Compound & Space group & System & Theory & Remark & Result & experiment \\
\hline
CuZnOS & P3m1 & (11-20) facet, 8.3-Å-thick slab & DFT (LDA) & - & surface energy per unit area 0.91 J m-2 & - \\
Y2Ni4GeAs3 & P-4m2 & Co substituting for As (5-fold site), 8.33% Co & DFT-PBEsol & - & a 4.022 Å; lattice constant c 9.530 Å; avg. dopant–NN distance (5 neighbors) 2.328 Å; ΔV$_{atom}$/V$_{atom}$ -0.207 % & - \\
Sc$_4$MoAl$_3$ intermetallic & I4/mmm & - & TM & doubtful: it includes the strain energy of another functional's geometry & formation energy from the elements -0.35 eV/atom & - \\
Fe3Pt2Ni & C2/m & (100) surface, 6.4 Å film & GAM & - & near-Fermi-level density of states (DOS, window half-width ≈ 0.2 eV) 0.834 states/eV per atom; spin polarisation of the electronic states near the Fermi level -63.23 %; maximum local spin moment 3.057 Bohr magnetons & - \\
Sr$_2$Cu$_2$SSeF$_2$ & P4mm & - & HISS & - & calculated widest DOS gap near the Fermi level E$_F$ 3.157 eV; calculated energy separation between the highest filled and lowest empty states 3.157 eV & - \\
BaCaMg intermetallic & I4mm & neutral missing barium atom, 27-atom supercell, elemental reference states & r2SCAN+rVV10 & doubtful: it includes the strain energy of another functional's geometry & formation energy E$_f$ 1.53 eV & - \\
defect chalcopyrite cadmium thioaluminate & - & neutral missing aluminum atom (site 1 of 2), 35-atom supercell, elemental reference states & SevenNet-0+D3(BJ) (machine-learned potential) & - & formation energy E$_f$ 5.43 eV & - \\
tetragonal BTO & - & scandium incorporated on the barium sublattice, 1/8 substitution & r2SCAN+SOC & doubtful: it includes the strain energy of another functional's geometry & substitution energy E$_{sub}$ 0.67 eV & - \\
sodium hexafluorogallate & R-3 & germanium incorporated on the gallium sublattice, 1/4 substitution & DFT-r2SCAN & - & total spin moment m$_s$ of the cell 1 Bohr magnetons; maximum local spin moment 0.258 Bohr magnetons & - \\
chromium titanium tungsten nitride (CrTiWN$_3$) & P3m1 & neutral missing tungsten atom, simulation box of 24 atoms & vdW-DF2 & - & near-Fermi-level density of states (DOS, window half-width ≈ 0.4 eV) 0.651 states/eV per atom & - \\
calcium gold copper arsenide (Ca$_2$AuCu$_4$As$_3$) & P-4m2 & - & DFT-HSE06 & - & near-Fermi-level density of states (DOS, window half-width ≈ 0.4 eV) 0.234 states/eV per atom & - \\
Sc4PdCu2Ga & R-3m & (10-10) surface, 5.3 Å film & DFT-HSE06 & doubtful: it includes the strain energy of another functional's geometry & surface energy per unit area 1.52 J m-2 & - \\
Zr$_6$N$_2$O & Pnnm & (001) facet, 14.6-Å-thick slab & vdW-DF2 & doubtful: it includes the strain energy of another functional's geometry & surface energy per unit area 1.87 J m-2 & - \\
lanthanum tin oxide (La$_6$SnO$_{12}$) & R-3 & neutral lanthanum interstitial, 38-atom supercell, elemental reference states & DFT-HSE06 & doubtful: it includes the strain energy of another functional's geometry & formation energy E$_f$ -10.24 eV & - \\
PbVO3Cl & Pnma & (001) surface, 7.1 Å film & HISS+SOC & - & calculated minimum direct energy gap 4.023 eV & bulk PbVO3Cl (Pnma): band gap 2.25 eV (powder, diffuse reflectance) \\
cesium chromium fluoride (Cs$_2$CrF$_6$) & Fm-3m & (110) facet, 6.3-Å-thick slab & DFT-r2SCAN & - & electron affinity χ 5.62 eV & - \\